## Pb2Mn3O8 (C2/m)
PBE results
magnetic moment: 0.0 μB/atom

## Cs2PdAu2(CN)4 (P-1)
r2SCANh results
magnetic moment: 0.0 μB/atom

## trigonal MgPdCd intermetallic (P-3m1)
r2SCAN results
modulus of rigidity: 29 GPa
Young modulus: 80 GPa

## triclinic PBr2Cl (P-1)
r2SCAN+D4 results
density ρ: 2.92 g/cm³

## orthorhombic BaNiF4 (barium nickel fluoride) (Cmc21)
HSE06 results
theoretical smallest direct gap: 6.16 eV

## monoclinic KNO2 (potassium nitrite) (Cm)
r2SCANh results
V/N: 18 Å³/atom
measured: volume 18.41 Å³/atom (diffraction)

## rhombohedral tin iridium telluride Sn3Ir2Te3 (R-3)
HSE06 results
theoretical smallest direct gap: 0.59 eV

## hexagonal titanium niobium boride Ti2NbB6 (P6/mmm)
r2SCAN results
magnetic moment: 0.0 μB/atom

## K2PtAs2 (Cmcm)
PBE results
magnetic moment: 0.0 μB/atom

## Rb8Gd2O7 (P21/c)
r2SCAN results
highest magnetic moment on any atom: 6.79 Bohr magnetons
magnetic polarization J: 0.00 T
energy of the lowest non-ferromagnetic order relative to the ferromagnetic state: -1 meV per magnetic atom

## CaMgSi (Pnma)
AFQMC on cohesion (with the RPA's size correction) results
AFQMC cohesive energy: 3.02 eV per atom
relative correlation contribution to the cohesive energy: 41 %

## Re5Co3H (P3m1)
r2SCAN results
heat of formation: 0.1 eV per atom